Computed values

ZnWO4 (P2/c), element: O, face: (0 1 0) | r2SCAN+U | surface V_O formation energy 4.83 eV
cubic MgPdZn2 (Fm-3m) | r2SCAN+rVV10 | theoretical E_gap 0.00 eV
rhombohedral AgO2Sm (R-3m), (01-12)-oriented surface | r²SCAN (remark: 4f levels left out) | ionization potential (IP) 5.19 eV
CaFe2O4-type BaLa2O4, (302)-oriented surface | r2SCAN+rVV10 | surface energy σ 0.97 J/m2
La2Rh2In (C2/c), (010) surface | r²SCAN | surface energy σ 0.89 J/m2
HfSeI (P42/mmc) | r²SCAN | crystal density 7.63 g/cm³ | energy above the convex hull of competing phases 28 meV/atom | cohesive energy of the solid 4.62 eV/atom | electronic DOS g(EF) 0.41 per eV per atom
monoclinic Al4CdP4Se (Cm), (30-2)-oriented surface | band alignment in G0W0 (on r2SCAN's bands) | G0W0 ionization potential of the most stable surface 6.76 eV | E_vac − E_CBM (G0W0, most stable face) 3.88 eV
AlTaO4 (Pbcn) | HSE06 | theoretical lowest direct bandgap 5.07 eV | crystal density 7.55 g/cm³ | energy above the convex hull of competing phases 13 meV/atom; vs expt.: density = 7.47 g/cm³ (alumotantite)
rhombohedral zirconium monobromide (ZrBr) (R-3m), (0001)-oriented surface | r2SCAN+D4 | E_vac − EF 3.43 eV
cubic Ba2O6PaSc (Fm-3m) | HSE06 | theoretical E_gap 5.41 eV
tetragonal Ga2GeMgN4 (I-42m), neutral N monovacancy (VN), in the nitrogen-rich limit | r²SCAN | ΔEf 3.78 eV
orthorhombic BNi3Sr (Imma) | r2SCAN+rVV10 | bulk elastic modulus 111 GPa
LiTiIrAl (F-43m), (111) surface | r²SCAN | surface energy σ 1.60 J/m2
rhombohedral AsBiSe2Te (R3m), (0001)-oriented surface | r2SCAN+rVV10 | surface energy σ 0.19 J/m2
monoclinic C3Mo2Zr2 (C2/m), Ti as a dilute alloying solute | r²SCAN | enthalpy of dissolution per Ti atom -1.22 eV | enthalpy of solution of Ti at saturation 0.64 eV | Ti impurity relaxation volume Ω_rel -4.0 Å3
tetragonal magnesium hafnate (MgHfO3) (I4/mcm) | HSE06 | V/N 12.2 A^3/atom
monoclinic FeNbTe2 (P2_1/c), spin-restricted | r2SCAN+rVV10 | V/N 22.5 A^3/atom; vs expt.: FeNbTe2 (P21/c): volume = 22.91 Å³/atom (293 K, diffraction)
monoclinic C2TaZr2 (C2/c) | r²SCAN | ΔEf -0.81 eV/atom
orthorhombic B4CoSc (Pbam) | r²SCAN | bulk elastic modulus 235 GPa
trigonal tin ditelluride (SnTe2) (P-3m1), (01-12)-oriented surface | r2SCAN+rVV10 | surface energy σ 0.24 J/m2
SrGe2 (Pnma) | r²SCAN | magnetic moment per atom 0.00 μB/atom
monoclinic C4Sc5Zr (C2/m), (001)-oriented surface | r²SCAN | E_vac − EF 2.88 eV
α-cristobalite silica | r²SCAN | V/N 14.3 A^3/atom; vs expt.: volume = 14.36 Å³/atom (301 K, diffraction)
zincblende beryllium telluride, Te-site Pb (PbTe) | the study of a defect (r2SCAN, against HSE06's band edges) | mid-gap defect formation energy in the most favourable chemical-potential limit 2.83 eV
cubic strontium nitrate (Sr(NO3)2) (Pa-3) | r²SCAN | bulk elastic modulus 37 GPa; vs expt.: bulk modulus = 33.7 GPa (at 293 K)
cubic BeO27Zn26 (F-43m) | HSE06 | magnetic moment per atom 0.00 μB/atom
Hg16Be16Te31S (C2) | HSEsol | theoretical E_gap 1.74 eV
Lu2Fe3Al (R-3m), (10-17) surface | r²SCAN | surface energy σ 1.79 J/m2
monoclinic MgO6PdSm2 (P2_1/c) | G0W0 from r2SCAN (remark: 4f levels left out) | theoretical minimum direct gap minus fundamental gap from G0W0, excluding exciton binding 0.00 eV
orthorhombic Al5Cu7Dy (Imm2) | r²SCAN | bulk elastic modulus 118 GPa
hexagonal LiO2Ta (P6_3/mmc) | HSE06 | ΔEf -2.47 eV/atom
monoclinic Bi3Se3Te (P2_1/m) | r2SCAN+rVV10 | elongation of the equilibrium morphology 1.14 | flatness of the equilibrium crystal shape 2.14 | area fraction of the dominant facet family in the Wulff shape 41 % | average surface energy of the equilibrium crystal shape 0.21 J/m2 | 5 nm particle formation energy -0.205 eV/atom | sphericity of the Wulff shape 0.81